Calculated properties

Compound & Symmetry & Functional & Magnetic moment [μ_B/atom] & expt. \\
\hline
antimony sulfide bromide & Pnma & r²SCAN+rVV10 & 0.0 & - \\
MnFe4Si3 & Im-3m & r2SCAN & 0.4 & MnFe4Si3 (alloy, P63/mcm): saturation moment per atom 0.9523 μB (20 K, vibrating-sample magnetometry) \\
CrTa2B2 & P4/mbm & r2SCAN & 0.0 & - \\
cesium silicofluoride & P-3m1 & HSE06 & 0.0 & - \\
PtAgCs2Cl5 & P4/mmm & LDA & 0.0 & - \\
TaTiLaO6 & P312 & HSE06 & 0.0 & - \\
ordered K0.5Na0.5Se0.5S0.5 & P63mc & r²SCAN+rVV10 & 0.0 & - \\
TlLi3O2 & C2/m & r²SCANh & 0.0 & - \\
ordered In0.5Al1.5O3 & R32 & r2SCAN & 0.0 & - \\
B20 AlPt & - & r2SCAN & 0.0 & - \\
HfAgRbTe3 & P21/m & PBE & 0.0 & - \\
L11 PtCo & - & r2SCAN & 1.1 & PtCo (CuAu type, P4/mmm): saturation moment per atom 1 μB (0 K, ordered state) \\